DFT results

| compound | symmetry | system | functional | remark | result | measured |
|---|---|---|---|---|---|---|
| BaPdAs | P-6m2 | - | AM05 | - | formation energy from the elements -0.90 eV per atom | - |
| Al2Sc2InYN6 | Cm, #8 | +4.5% shear strain between [001] and [010] | LDA | - | computed smallest valence-to-conduction band gap at the same k-point 1.425 eV | - |
| Si5C3 | R3m, #160 | - | MACE-MPA-0 (machine-learned potential) | without LO-TO splitting | highest Γ-point phonon frequency 672 1/cm | - |
| AlRuSc2 | P4/mmm, #123 | at 1.5 GPa | r²SCAN | - | density of states N(E) averaged over approximately EF ± 0.2 eV 0.389 states/eV per atom; Fermi velocity averaged over the Fermi surface 5.180 10⁵ m/s | - |
| Cs3FrCl4 | Cmmm, #65 | - | HSEsol | - | conduction-band effective mass 0.39 m₀ | - |
| AlLiSe2 | I-42d, #122 | - | GW (G0W0 from HSE06) | - | computed energy gap 4.76 eV | AlLiSe2 (Pna21): band gap = 3.6 eV (powder, optical band gap) |
| NbCsNa2O4 | I-42m, #121 | -1% biaxial strain in the (001) plane | r²SCAN | - | ε⊥ (normal to the (001) plane) 1.016 % | - |
| RhV7 | Im-3m, #229 | - | PBEsol | - | V/N 12.9 A^3/atom | - |
| AgTiF6 | P-1, #2 | +1% biaxial strain in the (001) plane | PBEsol | - | V/N 14.8 A^3/atom | unstrained AgTiF6 (P-1): volume = 14.10 Å³/atom (diffraction) |
| Sr2Ba2As2O | I4/mmm, #139 | - | MACE-MPA-0 (machine-learned potential) | - | formation energy from the elements -1.66 eV per atom | - |
| ZnMgAsI | R-3m, #166 | - | rVV10 | - | bulk modulus B0 32 GPa | - |
| AgGaSe2O8 | C2/m | -1% biaxial strain in the (001) plane | r²SCAN | - | lattice parameter along the a axis 8.062 angstrom; lattice constant b 5.348 angstrom; c lattice constant 7.327 angstrom; mass per unit volume 4.880 g cm⁻³; average nearest-neighbour interatomic distance 1.731 angstrom; minimum distance from Se to its nearest neighbors 1.610 angstrom | - |
| FeIr7 | Fm-3m | at 5 GPa | HSE06 | not the ground state; without LO-TO splitting | highest Γ-point phonon frequency 224 1/cm | - |
| Zn2Cd3Se4Te | Imm2, #44 | - | optB88-vdW | doubtful: it includes the strain energy of another functional's geometry | formation energy from the elements -0.58 eV per atom | - |
| Ga2O3 | P63/mmc, #194 | - | PBEsol | - | V/N 10.3 A^3/atom | Ga2O3 (C2/m): volume = 10.44 Å³/atom (273 K, diffraction) |
| Pb4SSe2Te | P4mm, #99 | - | HSE06 | - | computed energy gap 0.64 eV | - |
| ordered Sc0.5In0.5N | C2/m, #12 | - | PET-OMat-S (machine-learned potential) | without LO-TO splitting | highest Γ-point phonon frequency 564 1/cm | - |
| Al2PdV | P4/mmm, #123 | - | r²SCAN+SOC | - | formation energy from the elements -0.51 eV per atom | - |
| Y3Ca | P-6m2, #187 | - | AM05 | - | V/N 33.3 A^3/atom | - |
| Ga2SiGeTe2 | Cm | - | vdW-DF | - | V/N 30.9 A^3/atom | - |
| SnHg2GeAs4 | I-4, #82 | - | PBEsol | - | formation energy from the elements 0.02 eV per atom | - |
| AlGa2InSb4 | P-42m, #111 | +1% biaxial strain in the (001) plane | HSE06 | - | lattice parameter along the a axis 6.306 angstrom; c lattice constant 6.200 angstrom; mass per unit volume 5.173 g cm⁻³; average nearest-neighbour interatomic distance 2.702 angstrom; minimum distance from Ga to its nearest neighbors 2.687 angstrom; longest center-to-vertex distance in the Ga coordination polyhedron 2.687 angstrom | - |
| PdMg2O4 | Cmmm, #65 | - | WC | - | Hill shear modulus 70.65 GPa; Young's modulus (Voigt–Reuss–Hill average) 174.5 GPa; νH 0.235; speed of sound (longitudinal, polycrystalline) 6.587 km/s; shear sound speed (polycrystalline) 3.877 km/s | - |
| Ru2PbO6 | P-31m, #162 | - | SOGGA | - | V/N 13.1 A^3/atom | - |
| LaCaCsCl6 | P312, #149 | - | HSE06+BSE | doubtful | binding energy of the first direct exciton 2.319 eV; lowest dipole-allowed exciton energy 4.770 eV; index of refraction n at a wavelength of 589 nm accounting for electron-hole attraction 1.696 | - |
| ZnSiN2 | I-42d, #122 | +1% biaxial strain in the (110) plane | HSE06 | - | computed energy gap 4.59 eV | - |
| Ga2TeSH2 | P1, #1 | - | PET-OMat-S+D3(BJ) (machine-learned potential) | doubtful: the cell and its end members may not have kept one structure | mixing enthalpy with respect to P1 GaSH and P1 GaTeH 16.39 meV per atom | - |
| CoCu2Ni | C2/m | - | MACE-MPA-0 (machine-learned potential) | - | V/N 11.4 A^3/atom | - |
| SnScMg2 | P4/mmm, #123 | - | vdW-DF-cx | - | density of states N(E) averaged over approximately EF ± 0.2 eV 0.380 states/eV per atom; Fermi velocity averaged over the Fermi surface 6.299 10⁵ m/s | - |
| AlIn3NP2As | Pm | - | r²SCAN | - | V/N 21.7 A^3/atom | - |
| Fr2AsCl5 | I4mm, #107 | -0.75% biaxial strain in the (001) plane | HSE06 | - | computed energy gap 4.14 eV | - |
| CuCaTeF | P4/nmm, #129 | +1.5% biaxial strain in the (001) plane, other dimensions held | GW (G0W0 from HSE06) | - | computed smallest valence-to-conduction band gap at the same k-point 2.687 eV | - |